We ran HSE on Ti2Co in I4/mmm (-1.2% axial strain in the [110] direction) and found that its density of states within about 0.2 eV of the Fermi energy is 0.556 states/eV per atom, its degree of spin polarisation around E_F is 12.98 %, its largest atomic spin magnetic moment is 1.653 μ_B, its ΔE vs. the undeformed cell is 1.510 meV/atom and its uniaxial tensile stress (negative in compression) is -2.366 GPa. When Cu3SbSe4 in Pmm2 is calculated with r²SCAN, the mass per unit volume is 5.705 g/cm^3 and the mean distance to the closest neighbouring atom is 2.415 Å. Experimentally, Cu3SbSe4 (sphalerite) has a density of 6 g/cm³ (experimental). We ran GGA-PBEsol on AlB2-type zirconium diboride in P6/mmm (+1% axial strain in the [0001] direction) and found that its atomic volume is 10.1 A^3/atom. Experimentally, unstrained ZrB2 (P6/mmm) has a volume of 10.18 Å³/atom (diffraction). When nickel tungstate in P2/c (AFM ↑↑↓↓) is calculated with HSE, the largest atomic spin magnetic moment is 1.696 μ_B and the energy measured from the state obtained with initially parallel spins is -2.596 meV per Ni atom. As measured, NiWO4 (P2/c) has an ordered moment of 2.25 μB (for Ni, by neutron diffraction, on a single crystal). When CeSn in I41/amd is calculated with HSE03 (remark: doubtful: the run may have ended in a false, metastable or unconverged electronic or spin state), the atomic volume is 28.9 A^3/atom. We ran HSE06+D3 on indium(III) telluride in Cmc21 (ε_biax = +0.5% in the (001) plane) and found that its longest Te bond length in the first coordination shell is 3.073 Å. We ran mBJ on double perovskite Sr2CoNbO6 in Fm-3m (remark: doubtful) and found that its conduction-band effective mass is 0.59 m0. When C5H5N3O in P-1 is calculated with SevenNet-0+D3(BJ) (machine-learned potential) (remark: doubtful: it relaxed to a cell whose proportions differ from the given one's by over 8%), the E_form is -0.26 eV atom⁻¹. When ZrAl3-type Pd3In (uniaxial strain ∥ [001]: +1.5%, transverse dimensions constant) is calculated with WC (remark: doubtful: the average over energy may be far from the value at the Fermi level itself, and can even change the other way), the density of states within about 0.2 eV of the Fermi energy is 0.443 states/eV per atom. We ran PBEsol+SOC on Fe3Pt in P2/m (at the lattice parameters of Fe3Ni) and found that its magnetization M is 1.88 μ_B/atom. Experimentally, unstrained Fe3Pt (Cu3Au (L1_2) type, ordered, Pm-3m) has a saturation moment per atom of 2.2 μB (extrapolated to 0 K, magnetization). We ran HSEsol on V2Al in I4/mcm (remark: doubtful) and found that its relative total energy (I4/mmm phase taken as zero) is 284.5 meV/atom. We ran GGA-PBEsol on Sr4Ag3Sn in Pmm2 and found that its atomic volume is 31.3 A^3/atom. When NbMoAl6 in P4/mmm is calculated with HSE, the C33 is 285.3 GPa, the C44 is 108.1 GPa, the Poisson's ratio (Voigt–Reuss–Hill average) is 0.228, the polycrystalline longitudinal elastic wave velocity v_l is 7.549 km/s, the transverse sound velocity v_t of the polycrystalline aggregate is 4.479 km/s and the Debye temperature from elastic constants is 595.4 K. When Cs4Li3AgTi2Te8 in C2 (ε_biax = -2% in the (001) plane) is calculated with HSE, the calculated band gap is 2.03 eV. When Au3TeF8 in C222 is calculated with GGA-PBEsol, the mass per unit volume is 6.432 g/cm^3, the mean distance to the closest neighbouring atom is 2.116 Å, the unit cell dimension a is 5.603 Å, the lattice constant b is 10.94 Å, the cell length c is 7.333 Å and the mean bond length between the Au site and its 6 nearest neighbours is 2.446 Å. We ran r²SCAN on PtZn2Ge in P63/mmc (ε_biax = -3% in the (0001) plane) and found that its calculated band gap is 0.00 eV. We ran LDA on PZT 50/50 in Pmm2 (ε_biax = +0.75% in the (001) plane) (remark: doubtful) and found that its reciprocal of the direction-averaged inverse hole effective mass is 0.507 m0. When BaNiPb3 in I4mm is calculated with r²SCAN, the mass per unit volume is 9.630 g/cm^3, the mean distance to the closest neighbouring atom is 2.832 Å, the unit cell dimension a is 5.014 Å, the cell length c is 11.21 Å and the average Pb-site bond length (first coordination sphere) is 2.662 Å. We ran r²SCAN on Ca6Y2O in Fm-3m (on the lattice of Ca6Sc2O) and found that its mean distance to the closest neighbouring atom is 2.728 Å and its mean bond length between the Y site and its 12 nearest neighbours is 3.680 Å. When AgCuBr6 in R-3 is calculated with LDA, the E_form is -0.40 eV atom⁻¹. We ran r²SCAN on Pb3Sn2SSe4 in R3m (ε_biax = -1.5% in the (0001) plane) and found that its ΔE vs. the undeformed cell is 3.223 meV/atom and its average of the two in-plane principal stresses (tension taken as positive) is -1.208 GPa. We ran rVV10 on CS2 in Cmce (at 4 GPa) and found that its atomic volume is 19.8 A^3/atom. When calcium bromide in Pnma is calculated with r²SCAN, the VRH shear modulus G is 7.66 GPa, the modulus of elasticity (Hill average) is 19.52 GPa, the Poisson's ratio (Voigt–Reuss–Hill average) is 0.275, the polycrystalline longitudinal elastic wave velocity v_l is 2.748 km/s, the transverse sound velocity v_t of the polycrystalline aggregate is 1.531 km/s and the Debye temperature from elastic constants is 156.8 K. We ran PET-MAD-S 1.6 (machine-learned potential) on AlInGa2PSb3 in P1 (P1 ordering, 50% unlike pairs) and found that its atomic volume is 28.2 A^3/atom.